Calculated properties

r2SCAN run on HfZrC(100) (space group Pmn21), 5.0 Å film (remark: doubtful: it includes the strain energy of another functional's geometry) finished: surface energy = 2.67 J m⁻²
PBE+D3 run on SnGe(0001) (space group R-3m), 21.2 Å film, hydrogen-capped finished: work function = 4.44 eV
PBE0@PBE run on orthorhombic GeS, 2D form, 2 layers finished: CBM depth below vacuum = 2.86 eV [expt.: GeS (Pnma): electron affinity = 4.11 eV (photoemission ionisation energy minus band gap)]
MACE-MPA-0 (machine-learned potential) run on BaCaHfTiO6 (space group I-4) finished: cell volume per atom = 13.2 Å3/atom
PBEsol run on CdHfO3 (space group Cm), neutral Va_Hf center (7-fold site), 30-atom cell (remark: doubtful: the moment doesn't fit the electron count, so bands are partly filled on this k-mesh) finished: total spin magnetic moment of the cell = 2.672 μ_B, largest on-site spin moment = 0.433 μ_B
PBEsol run on Nb2RhGa (space group Pmmm) finished: a-axis length = 2.820 angstrom, b lattice parameter = 4.075 angstrom, unit-cell parameter c = 5.411 angstrom, theoretical density = 9.574 g/cm^3, nearest-neighbor distance averaged over all atoms = 2.688 angstrom, min. internuclear distance = 2.671 angstrom
PBEsol run on Ga6PN5 (space group Cm) finished: enthalpy of formation = -0.05 eV/atom
r2SCAN run on InGaNAs(11-20) (space group R3m), 3.6 Å film finished: surface energy = -0.01 J m⁻²
PBEsol run on TiCrSb2(11-20) (space group P-3m1), 8.1 Å film finished: electronic DOS in a window of about ±0.2 eV centered on the Fermi energy = 0.648 states/eV per atom, spin polarisation in the vicinity of the Fermi level = 6.82 %, largest on-site spin moment = 3.145 μ_B
PBEsol run on W3GeSi5 (space group Fmm2) finished: electronic DOS in a window of about ±0.2 eV centered on the Fermi energy = 0.107 states/eV per atom
PBE run on PtPdTe2Se2 (space group Pm), neutral Te-on-Pd antisite, 24-atom cell finished: mean radial displacement of the defect's first coordination shell (positive outward) = 0.241 angstrom, maximum host-atom displacement = 0.299 angstrom
PBEsol run on CuPt-ordered InGaP2 (space group R3m), under +1.5% of biaxial strain in the (0001) plane ({111} on the underlying cubic axes) finished: calculated widest DOS gap near the Fermi level E_F = 0.432 eV, calculated E_LUMO − E_HOMO = 0.432 eV [expt.: unstrained Ga0.5In0.5P (CuPt-ordered, R3m): band gap = 1.85 eV (298 K, ordered alloy, smallest gap observed)]
RPBE run on Cd2Ti3O8 (space group R-3m) (remark: doubtful: it includes the strain energy of another functional's geometry) finished: enthalpy of formation = -2.20 eV/atom
LDA run on Sn3S2Se4 (space group C2/m), sheet, 1 layer finished: cleavage energy = 0.21 J m⁻²
r2SCAN run on PdPb2 (space group I4/mcm), (101) surface, 6.7 Å film (remark: doubtful: it includes the strain energy of another functional's geometry) finished: surface energy = 0.57 J m⁻²
PBEsol run on Ru11Rh (space group Amm2) finished: electronic DOS in a window of about ±0.4 eV centered on the Fermi energy = 0.803 states/eV per atom
PBE run on 211 MAX phase Nb2AlC, neutral Va_Nb center, 32-atom cell, from the pure elements finished: defect formation energy = 3.98 eV
AM05 run on 8H-SiC (space group P63mc), N_C center (site 1 of 4), 12.5% N (remark: doubtful) finished: total spin magnetic moment of the cell = 0.154 μ_B, largest on-site spin moment = 0.027 μ_B
HSE03 run on PbSnSe2 (space group R-3m), (11-20) surface, 8.7 Å film finished: calculated direct band gap = 1.337 eV
PET-OMat-S (machine-learned potential) run on Ge5Si(11-20) (space group P3m1), 6.1 Å film, hydrogen-capped finished: E_surf with the bulk solid and H2 molecules as reference states = 0.208 J m⁻²
HSE06@PBE run on GaAlPSb(11-20) (space group R3m), 6.2 Å film finished: ionization potential = 5.35 eV
SevenNet-0+D3(BJ) (machine-learned potential) run on K4SnSiO6 (space group P21/m) finished: cell volume per atom = 15.9 Å3/atom
AM05 run on Zr8Nb4CN11 (space group P-3m1) finished: electronic DOS in a window of about ±0.4 eV centered on the Fermi energy = 0.356 states/eV per atom
PBE run on SiCO4 (space group C2221), N_O center (site 1 of 2), 12.5% N finished: total spin magnetic moment of the cell = 1 μ_B, largest on-site spin moment = 0.555 μ_B